First-principles data

According to HSE06+D3(BJ), Mg2Ta2IBr7 [#8] has a formation energy per atom of -1.12 eV atom⁻¹.
At the HSE06 level, B3AlN3As [#38] (at a pressure of 1.5 GPa) shows a mean atomic volume of 8.9 A^3/atom.
At the HSE06 level, La2AuAg3 [#25] (remark: without LO-TO splitting) shows a highest optical phonon frequency at Γ of 153 1/cm.
According to PBEsol, Na3ScP2O8 [#12] has a calculated band gap of 4.34 eV.
When Zr (P63/mmc) is measured, the resistivity is 41 μΩ cm (α, hcp, 298 K). At the r2SCAN level, alpha-Zr [P63/mmc] shows a bulk resistivity at room temperature of 42.0 micro-ohm cm.
At the DD-RSH-CAM level, CsMgAuSe2 [P2/c] shows a calculated Eg^dir of 3.999 eV.
According to DSH, CdHe2HfF6 [#225] has a calculated Eg^dir of 13.34 eV.
According to WC, NiAg3 [#139] has a density of states within about 0.2 eV of the Fermi energy of 0.518 states/eV per atom and a mean carrier speed at the Fermi energy of 5.411 10⁵ m/s.
At the OFR2 level, IrAl [#156] shows a density of states within about 0.2 eV of the Fermi energy of 0.589 states/eV per atom.
At the PBEsol level, KAgMgSeS [#2] shows a conduction-band effective mass of 0.41 mₑ.
At the HISS level, PtSBr2 [#11] ((100) biaxial strain, ε∥ = +2%, ε⊥ = 0) shows a calculated band gap of 2.54 eV.
According to r2SCAN, CaScNi2Al4 [#38] (lattice parameters set to YScNi2Al4 values) has a density of states within about 0.2 eV of the Fermi energy of 0.477 states/eV per atom.
Measurements on GeO2 (rutile, P42/mnm) find a band gap of 4.68 eV (10 K, optical absorption). At the HSE06 level, germania [#33] shows a calculated Eg^dir of 5.779 eV.
According to PET-MAD-S 1.6 (machine-learned potential), Cd2SrBr6 [#189] has a mean atomic volume of 28.0 A^3/atom.
According to HSE06, ordered Mg0.2Cd0.8O [#82] has a calculated Eg^dir of 1.646 eV and a harmonic mean of the directional hole effective masses of 0.712 mₑ.
According to PBEsol, Hf2Nb2CN3 [#99] has a density of states within about 0.2 eV of the Fermi energy of 0.325 states/eV per atom.